DFT results

| Compound | Symmetry | measured | Functional | Result |
|---|---|---|---|---|
| NaBaAs | P$\bar{6}$2m, #189 | - | HSE | theoretical lowest direct bandgap 1.36 eV |
| Ni2SiO4 | Fd-3m | - | HSE | theoretical lowest direct bandgap 4.98 eV |
| Ba$_4$OF$_6$ | P6$_3$mc, #186 | - | HSE | theoretical lowest direct bandgap 5.41 eV; D$_{calc}$ 5.01 g/cc; ΔE vs. competing phases 55 meV atom⁻¹ |
| Ca$_2$FeN$_2$ | C2/m, #12 | - | r²SCAN | theoretical lowest direct bandgap 0.91 eV |
| zinkosite (ZnSO$_4$) | - | - | HSE | theoretical lowest direct bandgap 6.32 eV |
| parascandolaite (KMgF$_3$) | - | - | HSE | theoretical lowest direct bandgap 9.91 eV |
| Cs2CuF6 | I4/mmm | - | r²SCAN | theoretical lowest direct bandgap 0.31 eV |
| Ba$_3$Al$_3$N$_5$ | P$\bar{1}$, #2 | - | HSE | theoretical lowest direct bandgap 2.94 eV; theoretical electronic band gap E$_g$ with SOC included 2.80 eV |
| Ca$_3$SbN | Pm$\bar{3}$m, #221 | - | HSE | theoretical lowest direct bandgap 1.10 eV; theoretical electronic band gap E$_g$ with SOC included 0.97 eV |
| phenakite (Be$_2$SiO$_4$) | - | band gap = 8.5 eV (single crystal, 300 K, estimate from VUV reflection and luminescence excitation spectra) | HSE | theoretical lowest direct bandgap 7.98 eV |
| BaAl2H8 | R-3m | - | HSE | theoretical lowest direct bandgap 5.17 eV |
| Gd$_2$Ni$_2$O$_5$ | P4/mmm, #123 | - | HSE | theoretical lowest direct bandgap 2.66 eV; D$_{calc}$ 8.17 g/cc; ΔE vs. competing phases 289 meV atom⁻¹ |